Calculations on Li3ScBi2 (space group P-3m1, trigonal) (on the lattice of Li3TbBi2) with GGA-PBEsol yield a mean distance to the closest neighbouring atom of 2.867 angstrom and an average Sc-site bond length (14 nearest neighbors) of 3.416 angstrom.
With r²SCAN, we obtain for Ag2FeSnS4 (space group Fmm2, orthorhombic) a largest atomic spin magnetic moment of 3.362 Bohr magnetons.
With WC, we obtain for zinc-blende boron monophosphide (space group F-43m, cubic) a calculated band gap of 1.15 eV. Measurements on it find a band gap of 2.0 eV (adamantine, 300 K).
Calculations on Sn2GeS3Se3 (space group P3m1, trigonal) with PET-OMat-S+D3(BJ) (machine-learned potential) yield a volume per atom of 23.0 Å³ per atom.
With r²SCAN, we obtain for MnSnF6 (space group R-3, rhombohedral) (remark: not the ground state) a minimum optical phonon frequency ω_min at the Γ point (imaginary modes negative) of 102.6 cm⁻¹.
Calculations on CoRh2Pd (space group I-4m2) with r²SCAN yield an average DOS within approximately ±0.2 eV of the Fermi level of 1.034 states/eV per atom, an average electron speed at the Fermi level of 2.796 10⁵ m/s, an electron spin polarization in an energy window around EF of -17.93 % and a largest atomic spin magnetic moment of 2.332 Bohr magnetons.
With PET-OMAD-S (machine-learned potential), we obtain for rock-salt lithium bromide (space group Fm-3m, cubic) a longitudinal sound velocity vl (polycrystalline) of 3.894 km s⁻¹, a polycrystalline shear wave velocity of 2.287 km s⁻¹ and a θD from the mean sound velocity of 279.0 K. Experimentally, it has a longitudinal speed of sound of 3.622 km/s (NaCl structure, polycrystal, derived from elastic constants and density, VRH average), a transverse speed of sound of 2.07 km/s (at 298 K) and a Debye temperature of 249 K (NaCl structure, 298 K, from elastic constants).
Calculations on AlFeB2O6 (space group R-3, rhombohedral) with HISS (remark: not the ground state; doubtful) yield a CBM effective mass of 5.92 m_e.
With GGA-PBEsol, we obtain for VFe2Ni9 (space group Immm, orthorhombic) an incompressibility of 228 GPa.
Calculations on half-Heusler ScAuSn (space group F-43m) with r²SCAN yield a volume per atom of 22.5 Å³ per atom. Experimentally, ScAuSn (F-43m) has a volume of 22.04 Å³/atom (diffraction).
With r²SCAN, we obtain for Ca3Sc4O9 (space group R-3, rhombohedral) (remark: without LO-TO splitting) a highest phonon wavenumber at q = 0 (without LO–TO splitting) of 780 cm⁻¹.
Calculations on CaMgO2 (calcium magnesium dioxide) (space group Pmmn, orthorhombic) with BLYP yield a calculated band gap of 4.23 eV.
Calculations on RbIF6 (space group R-3, rhombohedral) with SevenNet-0 (machine-learned potential) (remark: without LO-TO splitting) yield a highest phonon wavenumber at q = 0 (without LO–TO splitting) of 550 cm⁻¹.
With evGW0@r2SCAN, we obtain for TaRuAs (space group F-43m, cubic) (+3% biaxial strain in the (111) plane, other dimensions held) a calculated direct gap Eg,dir of 0.891 eV.
Calculations on BiSeBr (space group P21/m) with PBEsol+D3(BJ) yield a volume per atom of 29.6 Å³ per atom.
With PET-OMAD-S (machine-learned potential), we obtain for Pb4S2SeTe (space group Cm) an incompressibility of 48 GPa.
Calculations on Y2SiGe (space group Amm2, orthorhombic) with r²SCAN yield an average DOS within approximately ±0.4 eV of the Fermi level of 0.475 states/eV per atom, a largest normal-mode wavenumber at the simulation cell's Brillouin-zone center of 297.0 cm⁻¹ and a ΔH_mix relative to YSi (Cmcm) and YGe (Cmcm) of 7.424 meV atom⁻¹.
With PBEsol+D3(BJ), we obtain for BaZnO2 (barium zinc oxide) (space group Cmcm, orthorhombic) (+1% biaxial strain in the (010) plane) a calculated direct gap Eg,dir of 2.328 eV.
With r2SCAN-L, we obtain for Sc4Sb3Se (space group Pmm2) a calculated band gap of 0.00 eV.
With HSE06+BSE, we obtain for BaSeSO6 (space group R3, rhombohedral) (+0.8% biaxial strain in the (0001) plane) an Eb (lowest direct exciton) of 2.838 eV, a photon energy of the first optically allowed exciton resonance of 3.616 eV and a refractive index at 589 nm including excitonic effects of 1.657.
With GGA-PBEsol, we obtain for Hf4TaW3Si4 (space group I-42m) (remark: without LO-TO splitting) a highest phonon wavenumber at q = 0 (without LO–TO splitting) of 376 cm⁻¹.
Calculations on Na2CaPbCl6 (space group R3, rhombohedral) with vdW-DF3-opt1 yield an enthalpy of formation of -1.98 eV per atom.
With HSE, we obtain for In3BN2P2 (space group Pm) a calculated band gap of 0.00 eV.
With GGA-PBEsol, we obtain for Sr2PI (space group P-3m1, trigonal) a C13 of 11.30 GPa, a C33 of 64.20 GPa, a C44 of 9.28 GPa, a VRH Poisson's ratio of 0.282, a longitudinal sound velocity vl (polycrystalline) of 3.481 km s⁻¹ and a polycrystalline shear wave velocity of 1.919 km s⁻¹.